formula & space group & system & method & remark & result & lab value \\
\hline
YTiRu2 & P4/mmm & - & r2SCAN & - & (ρλ)_ab 10.87 10⁻¹⁶ Ω m²; bulk resistivity × MFP, c direction 12.28 10⁻¹⁶ Ω m² & - \\
NaSrAs & F-43m & - & PET-OMAD-S (machine-learned potential) & - & Voigt–Reuss–Hill shear modulus 16.07 GPa; Young's modulus (Voigt–Reuss–Hill average) 40.87 GPa; elastic stiffness coefficient c11 56.81 GPa; elastic stiffness coefficient c12 16.24 GPa; elastic stiffness coefficient c44 13.75 GPa; Hill-averaged Poisson ratio 0.271 & - \\
PbO & I4/m & - & mBEEF & - & volume per atom 25.0 A^3/atom & PbO (P4/nmm): volume 19.83 Å³/atom (295 K, diffraction) \\
ZrGeO₄ & C222₁ & - & rigid-ion Morse (force field) & without LO-TO splitting & highest optical phonon frequency at Γ 1057 cm-1 & ZrGeO4 (I41/a): highest zone-centre phonon 802 cm⁻¹ (powder, Raman spectroscopy) \\
Sc2InN3 & P-3m1 & +1% uniaxial strain along [0001] & GW (G0W0@r²SCAN) & - & theoretical minimum direct band gap 3.251 eV & - \\
Li₂RaGeSe₄ & I-42m & - & PET-MAD-S 1.6 (machine-learned potential) & - & lowest Γ-point phonon frequency excluding acoustic modes (imaginary reported as negative) 51.72 cm-1 & - \\
ordered Si₀.₅Ge₀.₅ & P-6m2 & applied [0001]–[11-20] shear of +3.6% & Tersoff (force field) & - & elastic strain energy 4.296 meV per atom; τ 1.789 GPa & - \\
Ce2O2S & P-3m1 & on the lattice of Sm2O2S & PBEsol & - & average DOS within approximately ±0.2 eV of the Fermi level 1.979 states/eV per atom; spin polarisation near the Fermi level 72.27 %; largest local spin magnetic moment μ_spin 0.705 Bohr magnetons & - \\
Mg₃AlGaSe₆ & R3m & uniaxially strained by +3% along [1-100] & rVV10 & - & lowest Γ-point phonon frequency excluding acoustic modes (imaginary reported as negative) 20.23 cm-1 & - \\
Li₂SrCaAs₂ & P-3m1 & - & PBE0 & - & theoretical minimum direct band gap 2.700 eV & - \\
SrMgCd₅ & I-4m2 & - & HSE06 & - & average DOS within approximately ±0.2 eV of the Fermi level 0.249 states/eV per atom & - \\
SrAu₂ & Fd-3m & in the SrPd₂ lattice & PBEsol & - & electron-phonon coupling constant λ 0.329; average distance an electron travels between collisions at 300 K 8.081 nm & - \\